Simulation summary

## ZnO [P4_2/mnm], biaxial ε∥ = +1%, (001) plane
PET-OMAD-S (machine-learned potential) results
volume: 12.5 A^3/atom
measured: unstrained ZnO (P63mc): volume 11.90 Å³/atom (293 K, diffraction)

## InGaO3 [R3c]
PET-OMat-S (machine-learned potential) results
volume: 11.5 A^3/atom
measured: InGaO3 (P63/mmc): volume 11.42 Å³/atom (diffraction)

## Cs2Te [P6_3/mmc]
DFT (r2SCAN) results
volume: 48.9 A^3/atom

## FeNiB2 [I-4m2], biaxial ε∥ = +3.6%, (100) plane
PET-OMat-S (machine-learned potential) results
volume: 8.3 A^3/atom

## Pd2Si [Pnnm], under 10 GPa
PET-MAD-S 1.6 (machine-learned potential) results
volume: 13.8 A^3/atom
measured: Pd2Si (P-62m) at ambient pressure: volume 13.94 Å³/atom (diffraction)

## CdZn2O3 [I-4m2]
MACE-MPA-0 (machine-learned potential) results
volume: 13.8 A^3/atom

## Li8VO6 [R-3]
DFT (PBEsol) results
volume: 8.1 A^3/atom

## SnGeSi10 [Cm], biaxial ε∥ = +1.2%, (001) plane
DFT (PBEsol) results
volume: 21.7 A^3/atom